Q: What does HSE06+D3 give for C6H6N2O2 in Pna2_1, #33 (at 4 GPa)?
A: The volume per atom is 7.8 Å³/atom.
Experiment gives C6H6N2O2 (Pna21) at ambient pressure a volume of 9.22 Å³/atom (100 K, diffraction).

Task: estimate the HSE12s result for Ca2BiI (calcium bismuth iodide) in Imma, #74 (remark: doubtful: it includes the strain energy of another functional's geometry).
Answer: energy relative to the R-3m ordering 38.11 meV/atom

Q: What does DFT (PBEsol) give for arsenic dioxide in C2/c, #15?
A: The static relative permittivity is 28.7.

Q: What does LDA (VWN) give for HfMnC (hafnium manganese carbide) in P-62m, #189 (biaxial ε∥ = -2.4%, (0001) plane)?
A: The calculated bandgap energy is 0.00 eV.

Q: What does r2SCANh give for ilmenite-type CuVO3 in R-3, #148?
A: The onset energy of strong light absorption (abs. coeff. 10/μm) is 1.597 eV, the reflectance at 589 nm is 55.38 %, the RI at 589 nm is 4.231, the 589 nm extinction coefficient is 3.251, the RI at 193 nm is 1.117 and the 193 nm extinction coefficient is 1.263.

Q: What does DFT (PBEsol) give for intermetallic Sc6CoNi in Pmmm, #47?
A: The lattice parameter along the a axis is 3.148 Å, the cell length b is 6.318 Å, the lattice parameter c is 7.823 Å, the theoretical density is 4.134 g cm⁻³, the mean nearest-neighbour distance is 2.790 Å and the minimum first-shell coordination distance d_min of Sc is 2.667 Å.

Task: estimate the r2SCAN+D3(BJ) result for TeAsCl in P3m1, #156.
Answer: C33 36.83 GPa, C44 14.51 GPa and νH 0.242

Q: What does DFT (PBEsol) give for K2Sn2O5 (potassium tin oxide) in C2/m, #12?
A: The onset energy of strong light absorption (abs. coeff. 10/μm) is 2.881 eV, the reflectance at 589 nm is 12.63 %, the RI at 589 nm is 2.093, the 589 nm extinction coefficient is 0.126, the RI at 193 nm is 1.878 and the 193 nm extinction coefficient is 0.541.

Q: What does MACE-MPA-0 (machine-learned potential) give for K2Hf2O5 in C2/m?
A: The bulk modulus B is 49 GPa.

Q: What does DFT (r2SCAN) give for intermetallic Ca5Mg4Al in P4/mmm, #123?
A: The E_f is -0.11 eV per atom.

Q: What does GLLB-SC give for strontium metatantalate in P-31m, #162 ((10-10)-plane biaxial strain: +2.4%, cell clamped out of plane) (remark: doubtful)?
A: The hole effective mass (harmonic mean over directions) is 1.735 mₑ.

Task: estimate the hybrid DFT (HSE06) result for NaCdI3 in R-3 (+2% biaxial strain in the (0001) plane).
Answer: calculated lowest direct bandgap 3.242 eV and hole effective mass (harmonic mean over directions) 1.551 mₑ

Q: What does DFT (r2SCAN) give for TiGe2O6 in P-31m, #162 (in the unit cell of ZrGe2O6)?
A: The calculated lowest direct bandgap is 2.471 eV.

Task: estimate the MACE-MPA-0 (machine-learned potential) result for MoGaF6 (molybdenum gallium fluoride) in Fm-3m, #225.
Answer: volume per atom 16.1 Å³/atom

Q: What does r2SCAN+D3(BJ) give for sulfur dioxide in Aea2, #41?
A: The E_f is -1.14 eV per atom.

Task: estimate the DFT (r2SCAN) result for intermetallic RuFeCoGa in P4/nmm, #129.
Answer: volume per atom 12.4 Å³/atom

Q: What does DFT (r2SCAN) give for LaLuAl2O6 in P4/mmm (at 6 GPa)?
A: The electron effective mass m* is 0.50 mₑ.

Task: estimate the hybrid DFT (HSE06) result for YGe (yttrium germanide) in P6_3/mmc, #194 (initial structure: NiAs type).
Answer: DOS within ~0.2 eV of EF 0.661 states/eV per atom and average electron speed at the Fermi level 5.282 10⁵ m/s

Task: estimate the r2SCAN+SOC result for BaIrPtO6 (barium iridium platinum oxide) in P312, #149 (biaxial ε∥ = +0.5%, (0001) plane).
Answer: largest single-site spin moment (m_max) 1.166 μB and highest atom-resolved orbital moment mL in absolute value 0.031 μB

Task: estimate the SG4 result for intermetallic AuMg5Ga4 in R-3m, #166.
Answer: DOS within ~0.2 eV of EF 0.387 states/eV per atom

Task: estimate the mBEEF result for ScRh2CoB (scandium rhodium cobalt boride) in P4/mmm, #123.
Answer: DOS within ~0.2 eV of EF 0.246 states/eV per atom, spin polarization P close to the Fermi level -82.78 % and largest single-site spin moment (m_max) 1.140 μB

Q: What does DFT (PBEsol) give for Ba2Ni4Zn3Ga in P-4m2?
A: The volume per atom is 18.3 Å³/atom.

Q: What does hybrid DFT (HSE06) give for Cu2CdSnSTe3 in Cm?
A: The calculated bandgap energy is 0.70 eV.

Task: estimate the PET-OMat-S (machine-learned potential) result for Fe9Al2Si (iron aluminum silicide) in P-3m1, #164.
Answer: bulk modulus B 140 GPa

Task: estimate the DFT (PBEsol) result for Hg2Mg5S4Se3 in R3m.
Answer: volume per atom 24.9 Å³/atom

Task: estimate the DFT (PBEsol) result for HfMnIrGe (hafnium manganese iridium germanide) in F-43m, #216 (in the unit cell of TiMnIrGe) (remark: doubtful).
Answer: electron effective mass m* 1.25 mₑ

Q: What does DFT (PBEsol) give for intermetallic RuNi2Pt2Pd in P4/mmm, #123 (biaxial ε∥ = -2%, (001) plane)?
A: The (001) out-of-plane strain is 2.487 %.

Q: What does OFR2 give for intermetallic CoPtNi3Al5 in I4/mmm, #139 (remark: doubtful: it includes the strain energy of another functional's geometry)?
A: The E_f is -0.69 eV per atom.

Task: estimate the PET-OMat-S (machine-learned potential) result for Zr3Te2Se in R32, #155.
Answer: volume per atom 23.0 Å³/atom

Q: What does DFT (r2SCAN) give for ZrNb6C2N5 in Imm2?
A: The E_f is -1.11 eV per atom.

Q: What does MVS give for MnFe3N4 (manganese iron nitride) in P-43m, #215?
A: The net magnetic moment μ is 0.42 μ_B/atom.

Q: What does hybrid DFT (HSE06) give for Hg2Zn3Se2STe2 in P1, #1 (Cm atomic arrangement with 54% mixed pairs)?
A: The calculated bandgap energy is 0.93 eV.